Calculated properties

Crystal, Symmetry, System, Theory, Remark, Result, experiment
GeBi2Te4, -, sheet, HSE06@PBE, -, electron affinity χ 3.94 eV, -
Pb2Ca, "P63/mmc, no. 194", -3% isotropic strain within the (0001) plane, DFT (r2SCAN), -, strain along the (0001) plane normal 8.121 %, -
Pb2SnTiS6, Fm-3m, -, DFT (r2SCAN), doubtful: it includes the strain energy of another functional's geometry, relative energy E_rel (reference: Pmm2 structure) 201.7 meV per atom, -
AgCoW2, "Pmmm, no. 47", -, DFT (PBE), -, V/N 14.9 Å³/atom, -
PtRbCsCl3Br3, "R3m, no. 160", -, HSE06@PBE, -, "theoretical direct gap Eg,dir 2.839 eV", -
Ga3AlN4, "Cm, no. 8", sheared by +1.5% between the [001] and [010] axes, GFN1-xTB (tight binding), -, strain energy Es 0.487 meV per atom; shear component of the stress tensor 0.818 GPa, -
BiIn2CaP, "P63mc, no. 186", -, SevenNet-0 (machine-learned potential), -, ΔEf -0.39 eV atom⁻¹, -
SrAl2ZrO6, R32, -, HSE06@PBE, -, "theoretical direct gap Eg,dir 5.545 eV", -
Al3Ga2YN6, "P3m1, no. 156", -, DFT (PBE), -, density 4.470 g cm⁻³; ⟨dNN⟩ 1.948 Å; cell length a 3.250 Å; unit-cell parameter c 15.98 Å; avg. NN distance at the Y site (4 neighbors) 2.181 Å, -
NbTi5C2N2, C2, -2% biaxial strain in the (001) plane, DFT (r2SCAN), -, V/N 11.4 Å³/atom, -
CrBiKO3, "Imm2, no. 44", -, MACE-MPA-0 (machine-learned potential), doubtful: it relaxed to a cell whose proportions differ from the given one's by over 8%, lowest optical-branch frequency at the BZ center (negative for an imaginary mode) -205.6 cm^-1, -
HfTi3Si4, Pm, -1% biaxial strain in the (001) plane, DFT (PBEsol), -, N(E) within ~0.2 eV of EF 0.293 states/eV per atom; strain energy Es 2.966 meV per atom; mean in-plane normal stress in the tension-positive convention -2.977 GPa, -
indium(II) sulfide (InS), "P-6m2, no. 187", under an applied pressure of 1.5 GPa, PET-MAD-S 1.6 (machine-learned potential), doubtful: it includes the strain energy of another functional's geometry, enthalpy with the C2/m phase taken as zero 5.98 meV per atom, -
rutile tantalum(IV) oxide, -, -, DFT (PBEsol), -, N(E) within ~0.2 eV of EF 0.403 states/eV per atom, -
delta-dinickel silicide, -, under uniaxial strain of +3% in the [100] direction, DFT (PBEsol), -, V/N 10.7 Å³/atom, unstrained Ni2Si (Pnma): volume = 10.92 Å³/atom (diffraction)
CuAgGeSe3, "Cm, no. 8", -, DFT (PBEsol), doubtful: it includes the strain energy of another functional's geometry, ΔEf -0.17 eV atom⁻¹, -
aluminum orthoniobate (AlNbO4), "Cmmm, no. 65", "+3% strain along [001], no Poisson relaxation", DFT (LDA), -, ⟨dNN⟩ 1.943 Å; distance from niobium to the closest atom in its first coordination shell 1.954 Å; maximum first-shell bond length around niobium 1.997 Å, -
FePd, "R-3m, no. 166", -, EAM (force field), -, K0 172 GPa, -
Re4S5SeTe2, "P3m1, no. 156", -, DFT (LDA), -, N(E) within ~0.4 eV of EF 0.743 states/eV per atom, -
Bi4Te2Se, "R-3m, no. 166", under uniaxial strain of +1.6% in the [1-100] direction, PBE+D3(BJ), without LO-TO splitting, top zone-centre optical mode 138 cm^-1, -
hexagonal diamond elemental silicon, -, -2.25% isotropic strain within the (0001) plane, modified Tersoff (force field), -, V/N 19.3 Å³/atom, "unstrained Si (Fd-3m): volume = 20.02 Å³/atom (298 K, diffraction)"
rock salt scandium(III) nitride, "Fm-3m, no. 225", -, DFT (PBE), -, V/N 11.5 Å³/atom, volume = 10.94 Å³/atom (diffraction)
BaSrRu2O6, Amm2, -, DFT (r2SCAN), doubtful: it includes the strain energy of another functional's geometry, ΔEf -1.93 eV atom⁻¹, -
hafnium(IV) silicate (HfSiO4), "P-421m, no. 113", -, DFT (r2SCAN), -, hole conductivity effective mass (directional harmonic mean) 2.142 m_0, -
GeSiO4, P21/c, +1% uniaxial strain along [100], HSE06@PBE, -, "theoretical direct gap Eg,dir 4.658 eV", -
BiNiY, "F-43m, no. 216", at the lattice parameters of YPtBi, DFT (PBE), doubtful: the smearing may have much effect on the result, lowest optical-branch frequency at the BZ center (negative for an imaginary mode) 108.0 cm^-1, -
TiMo, Cmmm, -, DFT (r2SCAN), -, ΔEf -0.07 eV atom⁻¹, -
SnGeO2, "P4/nmm, no. 129", -0.75% isotropic strain within the (001) plane, HSE06@PBE, -, "theoretical direct gap Eg,dir 2.701 eV", -
cadmium pyroantimonate (Cd2Sb2O7), "Fd-3m, no. 227", under uniaxial strain of +3% in the [001] direction, PET-OMAD-S (machine-learned potential), -, strain energy Es 6.671 meV per atom; longitudinal stress in uniaxial tension (+) or compression (−) 5.784 GPa, -
ReNbS2Te2, "P-6m2, no. 187", under an applied pressure of 1 GPa, PBE+D3(BJ), -, cell length a 3.356 Å; unit-cell parameter c 12.69 Å; density 8.030 g cm⁻³; ⟨dNN⟩ 2.591 Å; distance from rhenium to the closest atom in its first coordination shell 2.408 Å; maximum first-shell bond length around rhenium 2.408 Å, -
GeS2, -, "sheet, +3% uniaxial strain in its plane, at right angles to a shortest lattice vector, other dimensions held", vdW-DF-cx, -, theoretical bandgap 1.07 eV, -
strontium aluminum tantalate (Sr2AlTaO6), "P4/mmm, no. 123", under an applied pressure of 8 GPa, MACE-MPA-0 (machine-learned potential), -, V/N 11.9 Å³/atom, -